| Compound | Space group | Method | Remark | Result | experiment |
|---|---|---|---|---|---|
| rocksalt barium monotelluride | No. 225 | LAK | - | mean atomic volume 45.7 A^3/atom | volume 42.62 Å³/atom (diffraction) |
| CuAu-ordered Ga0.5Al0.5N | No. 115 | DFT-HSE06 | doubtful: it includes the strain energy of another functional's geometry | energy relative to the R3m phase -3.77 meV atom⁻¹ | - |
| Ba3 Bi2 Fe1 O9 | No. 164 | DFT-PBEsol | - | bulk modulus K 127 GPa | - |
| antiperovskite La3AlN | No. 221 | DFT-PBEsol | - | mean atomic volume 25.4 A^3/atom | - |
| In5GaAs2Bi4 | C2 | GAM | - | mean atomic volume 38.0 A^3/atom | - |
| TiBrCl2 | P1 | DFT (LDA) | - | mean atomic volume 21.5 A^3/atom | - |
| Be1 S1 Se4 Zn4 | No. 160 | GW (G₀W₀@PBE) | - | calculated minimum direct energy gap 2.795 eV | - |
| Ga1 Mo1 Pd1 | No. 187 | DFT-PBEsol | - | ρλ perpendicular to the c-axis 9.024 10⁻¹⁶ Ω m²; ρ0 × λ (∥ c) 6.232 10⁻¹⁶ Ω m² | - |